DFT results

Compound & Symmetry & System & Functional & Remark & Result & measured \\
\hline
rhombohedral aluminum carbide & - & +1.5% biaxial strain in the (0001) plane & PBEsol & without LO-TO splitting & highest phonon wavenumber at q = 0 (without LO–TO splitting) 860 cm^-1 & unstrained Al4C3 (R-3m): highest zone-centre phonon = 864.4 cm⁻¹ (powder, Raman) \\
ordered Cd0.5Hg0.5S & No. 156 & +1% uniaxial strain along [11-20] & HSE03 & - & calculated E_gap 0.90 eV & - \\
VSn2S6 & P-3m1 & - & LDA (VWN) & - & net spin moment 0.11 μ_B/atom & - \\
ordered Ga0.75Al0.25P & No. 38 & at 1.5 GPa & rSCAN & doubtful & effective mass of electrons 0.51 m0 & - \\
In2Ga2As3Bi & No. 156 & - & PBE & - & DOS near EF (about ±0.2 eV) 0.117 states/eV per atom & - \\
3R-CuRhO2 & - & +1.6% uniaxial strain along [1-100], other dimensions held & r2SCAN & doubtful & directionally averaged hole effective mass (harmonic mean) 2.021 m0 & - \\
Cu2SnS3 & Cc & -2.4% uniaxial strain along [010], other dimensions held & MACE-MPA-0 (machine-learned potential) & - & energy difference ΔE with respect to the unstrained lattice 3.786 meV per atom; uniaxial stress (tension positive) -2.495 GPa & - \\
InAlAsSb & No. 160 & - & PBEsol & doubtful & DOS near EF (about ±0.2 eV) 0.046 states/eV per atom & - \\
Pt & Fm-3m & - & GFN1-xTB (tight binding) & - & cell volume per atom 17.3 A^3/atom & volume = 15.09 Å³/atom (diffraction) \\
TiSSe & - & atomically thin sheet, +1.5% uniaxial strain in its plane, at right angles to a shortest lattice vector & r2SCAN & - & DOS near EF (about ±0.2 eV) 0.106 states/eV per atom; energy difference ΔE with respect to the unstrained lattice 1.190 meV per atom; 2D uniaxial stress σ (positive in tension) 1.058 N/m & - \\
rocksalt germanium monosulfide & - & at 2 GPa & PBEsol & - & cell volume per atom 18.4 A^3/atom & GeS (Pnma) at ambient pressure: volume = 20.54 Å³/atom (diffraction) \\
NiCdO4 & No. 74 & at 3 GPa & LDA & - & cell volume per atom 12.9 A^3/atom & - \\
SiTi & I-4m2 & - & LAK & - & DOS near EF (about ±0.2 eV) 0.339 states/eV per atom; avg. Fermi velocity vF 4.118 10⁵ m/s & - \\
GaYSb2 & No. 156 & - & GW (G₀W₀@PBE) & - & calculated smallest valence-to-conduction band gap at the same k-point 0.588 eV & - \\
Hg2PbP2 & No. 63 & - & PBE & - & cell volume per atom 23.7 A^3/atom & - \\
Mo2ReS6 & No. 156 & at 1.5 GPa & PBE+D3(BJ) & - & a-axis lattice constant 3.140 Å; c lattice constant 17.56 Å; mass density 6.319 g/cc; mean nearest-neighbour distance 2.393 Å; d_min(Re–first shell) 2.384 Å; longest Re bond length in the first coordination shell 2.399 Å & - \\